Calculations on dhcp La (P63/mmc) with revPBE+D3 yield a total magnetic moment per atom of 0.0 μ_B/atom.
With G₀W₀@r²SCAN, we obtain for 2H-molybdenum diselenide (on the r2SCAN+rVV10 structure) a calculated smallest valence-to-conduction band separation at the same k-point of 1.80 eV. Experimentally, MoSe2 (P63/mmc) has a smallest direct gap of 1.69 eV (2H, single crystal, 77 K, A exciton series limit, E perpendicular to c, exciton absorption series).
Calculations on rutile chromium dioxide (P4$_2$/mnm) with rev-vdW-DF2 yield an atomic volume of 9 Å³/atom. In experiments on it, the volume is 9.50 Å³/atom (diffraction).
Calculations on xenotime yttrium orthophosphate with MS2 yield an atomic volume of 12 Å³/atom. Experiment gives YPO4 (I41/amd) a volume of 11.87 Å³/atom (diffraction).
Calculations on orthorhombic gadolinium manganite (Pnma) with r²SCANh yield a unit cell dimension a of 5.863 Å, a b of 7.413 Å and a c-axis length of 5.315 Å. Experiment gives it a = 5.318, b = 5.866, c = 7.431 Å (orthorhombic distorted perovskite (Pbnm), single crystal, Pbnm setting, on the paper's own axes).
Calculations on monoclinic magnesium tungsten oxide with MS2 yield a bulk modulus B of 150 GPa. Measurements on it find a bulk modulus of 160 GPa (wolframite, powder, high-pressure x-ray diffraction).
Calculations on TlHgCl3 (Pnma) with optB88-vdW yield a unit cell dimension a of 9.080 Å, a b of 4.329 Å and a c-axis length of 14.162 Å. In experiments on TlHgCl3 (Pnma), a = 9.16, b = 4.355, c = 14.04 Å (powder X-ray diffraction, on the paper's own axes).
With optB88-vdW, we obtain for tetragonal BaMn$_2$P$_2$ (I4/mmm) an E$_f$ of -0.8 eV atom⁻¹.